As measured, GaN (P63mc) at ambient pressure has a = 3.19, c = 5.189 Å. As measured, GaN (hexagonal, P63mc) at ambient pressure has a density of 6.1 g/cm³ (293 K). DFT-PBE gives hexagonal gallium nitride (P = 9 GPa) a unit cell dimension a of 3.168 Å, a lattice constant c of 5.162 Å, a density of 6.196 g/cm^3, an average nearest-neighbor distance of 1.937 Å, a shortest Ga–X distance (X in the first shell) of 1.937 Å and a first-shell Ga bond distance (max.) of 1.944 Å.

DFT-PBEsol predicts that chalcopyrite lithium indium diselenide (I-42d) has a hole effective mass (harmonic mean over directions) of 0.421 m0.

optB88-vdW gives monoclinic Co3Pd (C2/m) (under biaxial strain of -0.75% in the (001) plane) an average DOS within approximately ±0.2 eV of the Fermi level of 1.002 states/eV per atom, a spin polarization near EF of -73.42 % and a highest spin moment of any atom of 1.692 Bohr magnetons.

DFT-PBE predicts that Cu3AsSe2S2 (Cmm2) has an E_f of 0.0 eV per atom.

SevenNet-l3i5 (machine-learned potential) predicts that tetragonal FeNi2 (I4/mmm) has an E_f of -0.1 eV per atom.

optB88-vdW gives hexagonal lanthanum oxysulfide (P-3m1) (under biaxial strain of +2.4% in the (11-20) plane) a calculated bandgap energy of 2.8 eV.

PET-MAD-S 1.6 (machine-learned potential) predicts that TiTaN2 (P-6m2) has a volume per atom of 10 A^3/atom.

DFT-PBEsol predicts that trigonal Ir2Ni (P-3m1) (with the lattice vectors of Co2Ni) has a calculated bandgap energy of 0.0 eV.

DFT-PBE gives IrCoGeSi (P21) (-1.5% uniaxial strain along [100]) a ΔE vs. the undeformed cell of 1.385 meV atom⁻¹ and a uniaxial stress (tension positive) of -2.311 GPa.

GFN1-xTB (tight binding) gives tetragonal ordered Sn0.5Ge0.25Si0.25 (P-4m2) (under biaxial strain of +0.5% in the (001) plane) (remark: without LO-TO splitting) a highest optical phonon frequency at Γ of 339 cm^-1.

Measurements on Pd (Fm-3m) find a = 3.89 Å (cubic) and a density of 12.02 g/cm³ (wrought metal). DFT (r2SCAN) predicts that face-centered cubic palladium has a unit cell dimension a of 3.912 Å, a density of 11.81 g/cm^3, an average nearest-neighbor distance of 2.766 Å, a shortest Pd–X distance (X in the first shell) of 2.766 Å and a first-shell Pd bond distance (max.) of 2.766 Å.

PBE0@PBE predicts that monoclinic ordered Sn0.75Ge0.25Se2 (P2/m) (remark: doubtful: the step to a band edge, which was taken from another method's bands, may not hold here) has a calculated direct band gap of 1.452 eV.

hybrid DFT (HSE06) gives tetragonal KLaInTaO6 (P4mm) a calculated direct band gap of 3.777 eV.

DFT (r2SCAN) predicts that orthorhombic ordered Cd0.5Hg0.5Te (Pmc21) has an E_f of -0.4 eV per atom.

DFT-PBEsol gives tetragonal Zr4TaC5 (I4/mmm) an E_f of -0.9 eV per atom.

SevenNet-0 (machine-learned potential) predicts that monoclinic PtPdCo2 (C2/m) has a min. optical phonon freq. at Γ (imag. as negative) of 93.78 cm^-1.

DFT-PBE gives YbHfWO6 (P4mm) (remark: doubtful: it includes the strain energy of another functional's geometry) an E_f of -2.8 eV per atom.

r2SCAN+rVV10 gives AgGaSSe (P3m1) an average DOS within approximately ±0.2 eV of the Fermi level of 0.378 states/eV per atom.

PBE+D3(BJ) gives monoclinic ordered W0.5Mo0.5S1.75Se0.25 (Cm) (uniaxial strain ε = -1% along [001]) a volume per atom of 18 A^3/atom.

DFT-PBE predicts that rhombohedral LiFe6Ga4 (R-3m) has an average DOS within approximately ±0.4 eV of the Fermi level of 0.553 states/eV per atom, a spin polarization near EF of -36.19 % and a highest spin moment of any atom of 2.112 Bohr magnetons.

rev-vdW-DF2 predicts that monoclinic ordered W0.5Mo0.5Te2 (Cm) (uniaxial strain ε = -1.6% along [010]) has a first-shell W bond distance (max.) of 2.740 Å and an avg. transverse strain εT of 0.380 %.

MACE-MPA-0 (machine-learned potential) gives rhombohedral InGaSe2Te (R3m) (remark: doubtful: it includes the strain energy of another functional's geometry) an E_f of -0.4 eV per atom.

DFT-PBEsol gives orthorhombic SnSi5 (Imm2) (under biaxial strain of -3% in the (001) plane, other dimensions fixed) an average nearest-neighbor distance of 2.339 Å, a shortest Sn–X distance (X in the first shell) of 2.509 Å and a first-shell Sn bond distance (max.) of 2.539 Å.

DFT (r2SCAN) gives tetragonal ordered Hf0.5Zr0.5O2 (P-4m2) (remark: doubtful: it includes the strain energy of another functional's geometry) an E_f of -3.8 eV per atom.

Measurements on unstrained InP (F-43m) find a volume of 25.27 Å³/atom (diffraction). DFT-PBEsol predicts that WZ indium phosphide (uniaxial strain ε = +3% along [0001]) has a volume per atom of 26 A^3/atom.

DFT-PBEsol gives a sheet of NbRhS4 a conduction band minimum below the vacuum level of 5.6 eV.

DFT-PBEsol predicts that cubic Rb4TiSe4 (P-43m) has a volume per atom of 35 A^3/atom.

DFT-PBEsol gives a nanosheet of HfVS4 (under an in-plane biaxial strain of +1%) a work function Φ of 5.9 eV.

SevenNet-0 (machine-learned potential) predicts that rhombohedral KIF2 (R-3m) has a c11 of 9.63 GPa, a c12 of 22.15 GPa, a c13 of 17.44 GPa, a c33 of 99.69 GPa and a c44 of 2.27 GPa.

PET-MAD-S 1.6 (machine-learned potential) predicts that rhombohedral Zr3Mo3Bi2 (R32) (under biaxial strain of -2% in the (0001) plane) has a ΔE vs. the undeformed cell of 13.36 meV atom⁻¹ and an average in-plane stress (tensile positive) of -5.761 GPa.

Measurements on PbS (Fm-3m) find a band gap of 0.41 eV (powder, diffuse reflectance). GW (G₀W₀@LDA) gives galena (lead sulfide) (Fm-3m) a calculated bandgap energy of 0.9 eV.

DFT-PBE gives rhombohedral PbSnSeTe (R3m) (P = 3 GPa) (remark: without LO-TO splitting) a highest optical phonon frequency at Γ of 129 cm^-1.